DFT results

According to r2SCAN, Ni12Li2Si7 [P-6] has an enthalpy of formation of -0.49 eV/atom. At the r2SCAN level, ZnNi3Mg2 (20-21) [P63/mmc] (no spin) shows a surface energy of 1.63 J m-2. At the HSE06 level, In2ZnAg2S5 [Cm] shows a theoretical lowest direct bandgap of 1.24 eV. At the PBEsol level, Al7Au3Ho [R-3c] (remark: 4f moments left out) shows a net spin moment of 0.00 μB per atom. At the r2SCAN level, Fe2BaAs2 [I4/mmm] shows a bulk modulus K of 60 GPa. In the lab, it shows a bulk modulus of 65.7 GPa (tetragonal ThCr2Si2-type, 300 K, high-pressure synchrotron powder XRD). At the HSE06 level, GaSiO3 [C2/c] shows a theoretical energy gap of 4.25 eV. According to r2SCAN, BaMg2P2O8 [R-3] has an ion-clamped dielectric constant (r²SCAN) of 2.74. At the perturbation theory (r²SCAN) level, stannite ZnCu2GeS4 shows an optical dielectric constant (AMSET input) of 8.1. According to PBEsol, Y3Ni3Sb4 [I-43d] has a cell volume per atom of 20.5 Å³/atom. According to r²SCAN, of the electrons alone, at long wavelengths, LuCu3S3 [R-3] has a n of 2.945 and a n_max − n_min of 0.150. According to r²SCAN+rVV10 with independent particles and HSE06's gap, where absorption reaches 1 per μm, Ga2TiO5 [Cmcm] (remark: by direct transitions alone, 0.40 eV above the indirect gap) has an absorption onset (α = 1 μm⁻¹) of 5.06 eV. At the r²SCAN, harmonic level, double perovskite SmBa2SbO6 shows a highest optical phonon frequency at the Gamma point calculated with r2SCAN without LO/TO splitting of 764 cm-1, a largest imaginary phonon frequency (r2SCAN, given as negative, 0 if none) of -75 cm-1, a lowest zone-center optical phonon frequency from r2SCAN (imaginary modes shown as negative) of -75 cm-1, a maximum phonon wavenumber at the r2SCAN level of 764 cm-1, a minimum r2SCAN phonon frequency at cell-doubling zone-boundary points (negative if imaginary) of 15 cm-1 and a r2SCAN phonon frequency for octahedral tilting (imaginary values given as negative) of -75.4 cm-1. According to HSE06, Ga8O18B4 [Cm] has a theoretical lowest direct bandgap of 4.84 eV and a theoretical Eg^SOC of 4.82 eV. In experiments on Ga8O18B4 (C2/m), the band gap is 4.46 eV (powder, hydrothermal synthesis). At the r2SCAN level, Co9Si4B2 [I-42m] shows a mass density of 7.39 g/cc, a formation energy ΔEcp relative to the most competing phases of -4 meV per atom, a cohesive energy of 5.25 eV/atom and a DOS at the Fermi level of 0.28 per eV per atom. At the r2SCAN level, AgSn2Sb3 [Cc] shows an enthalpy of formation of 0.03 eV/atom. At the r2SCAN level, InY3N2 [P63/mmc] shows an enthalpy of formation of -1.47 eV/atom. According to r2SCAN, MgCs2S2 (010) [Ibam] has an ionization energy of 3.33 eV. According to r2SCAN, Cu2Sc (211) [I4/mmm] has a surface energy of 1.74 J m-2. According to r²SCAN+U, Ti2Cr2LaCa3O12 [P1] has a shear modulus G of 107 GPa and a tensile modulus of 269 GPa. At the r²SCAN0 level, Ca2GeO4 [Cmc21] shows an electronic dielectric constant of 3.41, a minimum optical phonon frequency at q = 0 of 43 cm-1 and a highest zone-centre vibrational frequency including the LO shift of 794 cm-1. According to r²SCANh, Li2GeN2 [P21/c] (remark: without LO-TO splitting) has a highest phonon wavenumber at q = 0 (without LO–TO splitting) of 799 cm-1. According to r2SCAN, InCd6Sr2 [P-3m1] has an ω_max(Γ) without LO-TO splitting of 136 cm-1, a min. optical phonon freq. of 52 cm-1 and a frequency ω for in-phase motion of strontium and its periodic copies of 92.6 cm-1. At the r2SCAN level, ZnAg2GeTe4 [I-4] (temperature: 600, carriers: electrons, doping: 19) shows a polar phonon effective energy ħω_eff of 19 meV and an AMSET input longitudinal modulus of 68 GPa. At the the bands' velocities (r²SCAN, with PBEsol's spin-orbit correction) level, CuIrSr2 [R3m] shows a plasma frequency ωp (r²SCAN, with any spin-orbit correction) of 2.16 eV.